Computed values

[r2SCAN+rVV10] perovskite rubidium cobalt fluoride (remark: the highest polar mode's): TO phonon frequency at Γ = 403 cm-1
[DFT-r2SCAN] D8₈ Mn₅Si₃: magnetization M = 1.75 μ_B/atom
[revPBE] santarosaite (copper metaborate): a-axis lattice constant = 11.668 Å, cell parameter along the c axis = 5.733 Å; vs experiment: a = 11.484, c = 5.62 Å (diffraction)
[PBE+D3] Nb2SnC MAX phase (space group P63/mmc): cell volume per atom = 15.5 Å³/atom
[r2SCAN+D4] γ-cesium lead iodide (space group Pnma): theoretical energy band gap = 2.09 eV
[PBE+D3] VPbO₃Cl (space group Pnma): a-axis lattice constant = 10.123 Å, length of lattice vector b = 5.278 Å, cell parameter along the c axis = 7.216 Å; vs experiment: a = 10.058, b = 5.289, c = 7.187 Å (single crystal, 298 K, single-crystal X-ray diffraction, on the paper's own axes)
[DFT-PBE] wurtzstannite copper cadmium germanium sulfide: formation energy per atom = -0.41 eV/atom
[HSE06, corrected for spin-orbit coupling] barium nickel tantalate (Ba₃NiTa₂O₉) (space group P-3m1): theoretical energy band gap = 4.98 eV
[RPA] FeAl (space group Pm-3m), on the r2SCAN structure: crystal cohesive energy = 3.98 eV/atom
[r2SCAN+rVV10] perovskite KMgF3 (space group Pm-3m): modulus of elasticity in shear (isotropic) = 53.6 GPa, isotropic modulus of elasticity E = 132 GPa, effective isotropic Poisson ratio = 0.230, elastic stiffness c11 = 157 GPa, elastic stiffness c12 = 43.4 GPa, elastic stiffness c13 = 43.4 GPa; vs experiment: shear modulus 48.75 GPa (perovskite, single crystal, 293 K, Hill average of single-crystal constants, ultrasonic pulse), Poisson's ratio 0.234 (cubic perovskite, 298 K, Hill average of single-crystal elastic constants, ultrasonic pulse), C11 138 GPa, C12 44.1 GPa (298 K, ultrasonic pulse superposition)
[vdW-DF3-opt2] Mn5Si3-type Zr5Si3 (space group P63/mcm): longitudinal elastic wave velocity = 6.47 km s⁻¹, S-wave velocity VS = 3.79 km s⁻¹, Debye temp. = 468 K; vs experiment: Debye temperature 434 K (calorimetric, low-temperature specific heat)
[rVV10] potassium iodide (KI) (space group Fm-3m): cell volume per atom = 43.1 Å³/atom; vs experiment: volume 44.09 Å³/atom (diffraction)
[vdW-DF-cx] dimorphite (tetraarsenic trisulfide) (space group Pnma): modulus of elasticity in shear (isotropic) = 6.27 GPa, isotropic modulus of elasticity E = 15.5 GPa, effective isotropic Poisson ratio = 0.239, elastic stiffness c11 = 19.2 GPa, elastic stiffness c12 = 7.0 GPa, elastic stiffness c13 = 5.9 GPa
[DFT-PBEsol] rock salt barium selenide (space group Fm-3m): electronic contribution to the dielectric constant = 5.49; vs experiment: electronic permittivity 4.9 (rock-salt)
[RPBE] rock salt europium sulfide (space group Fm-3m): longitudinal elastic wave velocity = 3.98 km s⁻¹, S-wave velocity VS = 2.46 km s⁻¹, Debye temp. = 269 K; vs experiment: Debye temperature 262 K (cubic)
[r2SCANh] FeGeO₆H₆ (space group P1): cell volume per atom = 7.5 Å³/atom